Calculated properties

SrVSb2 (I4/mmm), on the lattice of SrVBi2 / PBEsol / density of states N(E) averaged over approximately EF ± 0.2 eV 0.671 states/eV per atom / maximum spin magnetic moment on a single atom 2.400 Bohr magnetons
LiAg3O2 (R-3m) / r2SCAN+D3(BJ)-ATM / lowest optical phonon frequency at Γ (imaginary shown as negative) 39.80 cm-1
zircon-type scandium phosphate, +0.75% uniaxial strain along [110] / HSE06 / calculated min. direct gap 7.117 eV
HfZrS4, freestanding sheet / PBEsol / calculated min. direct gap 1.038 eV
Be3CaO4 (I-42m) / PBE (remark: without LO-TO splitting) / highest Γ-point phonon frequency 705 cm-1
W3MoS4Se4 (Pmm2), at 2 GPa / HSE06@PBE / calculated VBM–CBM gap 1.20 eV
BST50 (BaSrTi2O6) (P4/mmm), +2% uniaxial strain along [110], other dimensions held / PBE / ΔE vs. the undeformed cell 3.936 meV/atom / uniaxial stress σ (positive in tension) 5.246 GPa
BaCuF4 (Cmc21) / PBE / longest Cu bond length in the first coordination shell 2.150 Å
WMo3S8, sheet, +4.5% uniaxial strain along a shortest lattice vector / r²SCAN / E_vac − E_CBM 4.58 eV
Ag4SrCS (P-6m2) / SevenNet-l3i5 (machine-learned potential) (remark: without LO-TO splitting) / highest Γ-point phonon frequency 405 cm-1
PbSi2 (P3m1) / r²SCAN / density of states N(E) averaged over approximately EF ± 0.4 eV 0.191 states/eV per atom
TaNb2N3 (Cmcm), Cmcm order with 33% unlike pairs / MACE-MPA-0 (machine-learned potential) / V/N 10.9 Å³ per atom
titanium orthosilicate (TiSiO4) (Cmmm) / PBEsol / B0 256 GPa
ThCu2H2 (P6/mmm) / PBEsol / density of states N(E) averaged over approximately EF ± 0.2 eV 0.494 states/eV per atom
ZrVN2 (Imm2) / r²SCAN / total magnetic moment per atom 0.25 Bohr magnetons per atom
SnGe3S4 (Pm) / rev-vdW-DF2 (remark: doubtful) / electron effective mass m* 0.25 m_e
HfTi2IrSi4 (Pm), -1.5% biaxial strain in the (001) plane / PBE / density of states N(E) averaged over approximately EF ± 0.2 eV 0.493 states/eV per atom
cubic gallium antimonide, -1.5% uniaxial strain along [111] / PET-OMAD-S (machine-learned potential) / V/N 28.3 Å³ per atom
AgAuO (Cmme) / HSE06 / calculated min. direct gap 1.850 eV
ThRu2 (Fd-3m) / r2SCAN+rVV10 / V/N 18.3 Å³ per atom [expt.: volume 18.67 Å³/atom (diffraction)]
Sc3AlN4 (Cmmm) / MACE-MPA-0 (machine-learned potential) / energy relative to the I4/mmm ordering -25.18 meV/atom
In2Ga3N5 (C2), -3% uniaxial strain along [010], other dimensions held / LDA / electron effective mass m* 0.10 m_e
stage-2 LiC12, +2.4% uniaxial strain along [1-100], other dimensions held / PBE+D3(BJ) / average nearest-neighbor distance 1.504 Å / shortest Li nearest-neighbour distance 2.336 Å / longest Li bond length in the first coordination shell 2.354 Å
WReS2Te2 (P-6m2) / optB88-vdW / formation enthalpy -0.16 eV atom⁻¹
ZrS2, sheet, -1.5% biaxial strain in its plane / WC / E_vac − E_CBM 6.08 eV
ZrHf2S4Se2 (P3m1), +1% biaxial strain in the (0001) plane / PBE+D3(BJ) / (0001) out-of-plane strain -0.414 %
HfSSe (P2_1/m), +1.6% uniaxial strain along [001] / HSE06 / calculated min. direct gap 1.472 eV
GeO (R-3m), on the lattice of NiO / PBEsol / average nearest-neighbor distance 2.060 Å / mean bond length between the Ge site and its 6 nearest neighbours 2.060 Å
ScZnInO4 (R3m), -2.4% uniaxial strain along [11-20] / PBEsol / ΔE vs. the undeformed cell 3.369 meV/atom / uniaxial stress σ (positive in tension) -3.612 GPa
Cr4CN3 (Pm-3m), at 7.5 GPa / PET-OMat-S (machine-learned potential) / Hill-averaged shear modulus GH 117.4 GPa / VRH Young's modulus 304.6 GPa / single-crystal elastic constant C11 490.0 GPa / single-crystal elastic constant C12 130.8 GPa / single-crystal elastic constant C44 87.75 GPa / νH 0.297
Heusler Co2FeGe (Fm-3m) / PBE / V/N 11.8 Å³ per atom
GeSc2Se2Te2 (Imm2), -3% uniaxial strain along [001] / PBE / longest Te bond length in the first coordination shell 2.990 Å / average transverse strain 0.375 %